Simulation summary

Compound  Symmetry  Theory  Result  lab value
cubic zirconium tungstate  P213  vdW-DF2  bulk modulus B 85 GPa  bulk modulus = 72.5 GPa (cubic)
Ge (germanium)  -  rVV10  longitudinal elastic wave velocity 4.73 km s⁻¹; speed of sound (shear) 2.89 km s⁻¹; Debye temp. 325 K  longitudinal speed of sound = 5.18 km/s (293 K), transverse speed of sound = 3.2 km/s (cubic), Debye temperature = 370 K (diamond structure, approximate value)
kesterite CZTS  -  optB88-vdW  formation energy -0.52 eV atom⁻¹  formation enthalpy = -468 kJ/mol (at 298 K, by reaction calorimetry from simple sulphides)
ReB4  P63/mmc  BEEF-vdW, Reuss's bound, as under hydrostatic pressure  bulk modulus B 298 GPa  -
MgFe2O4 (magnesium ferrite)  Imma  PBE+U  bulk modulus B 162 GPa  MgFe2O4 (spinel, Fd-3m): bulk modulus = 170.5 GPa (300 K, powder XRD equation of state)
chalcostibite copper antimony disulfide  -  r2SCAN+rVV10  calculated bandgap 0.98 eV  band gap = 1.5 eV
IrEuGe3  I4mm  r2SCAN, at 300 K with vibrations  cell volume per atom 19.9 Å³ per atom  -
AlB2-type chromium diboride  -  AM05  cell volume per atom 7.3 Å³ per atom  volume = 7.82 Å³/atom (diffraction)